Calculations on SnSiGe$_2$ (P3m1) (ε_[11$\bar{2}$0] = +3%, uniaxial) with PET-OMat-S (machine-learned potential) yield a volume of 26 Å³/atom.
Calculations on K$_2$SnCl$_6$ (Fm$\bar{3}$m) (ε_[110] = -1.2%, uniaxial) with PET-MAD-S 1.6 (machine-learned potential) yield an energy relative to the unstrained cell of 0.316 meV/atom and a uniaxial stress, positive in tension of -0.318 GPa.
With PBE+U, we obtain for wolframite-type NiWO$_4$ (antiferromagnetic order between adjacent (001) planes) (remark: doubtful: it includes the strain energy of another functional's geometry) an energy relative to the ferromagnetic start of 6.37 meV per Ni atom.
With PBE, we obtain for La$_2$TiFeO$_6$ (Amm2) a net moment of 0.4 μB/atom.
With PBEsol, we obtain for PtPd$_5$Si$_3$ (Amm2) (ε_[001] = +2.25%, uniaxial) a density of states within about 0.2 eV of the Fermi level of 0.203 states/eV per atom.
With PBE, we obtain for Ge$_5$Si$_9$ (C2) a volume of 22 Å³/atom.
With PBE+D3(BJ), we obtain for Sn2S3Se (Pm) a calculated band gap of 1.0 eV.
Calculations on clinocervantite (SbO$_2$) with PBEsol yield a shortest distance from Sb to its first shell of neighbours of 1.987 Å and a longest distance from Sb to its first shell of neighbours of 2.214 Å.
Calculations on MgZnO2 (Pmn21) (-0.8% biaxial strain in the (001) plane) with PBE yield a calculated band gap of 1.8 eV. Measurements on MgZnO2 (alloy, P63mc) find a band gap of 4.5 eV (film).
With r2SCAN, we obtain for half-Heusler NiZnSb a density of states within about 0.2 eV of the Fermi level of 0.353 states/eV per atom and a mean Fermi velocity of 8.964 10⁵ m/s.
With revTPSS, we obtain for CsCu$_2$Cl$_3$ (Cmcm) a mean electron mass of 0.42 m_e.
With mBJ, we obtain for HfSnGe$_2$O$_8$ (Cmm2) ((010) biaxial strain, ε = +1.2%) a hole mass (harmonic mean over directions) of 2.101 m_e.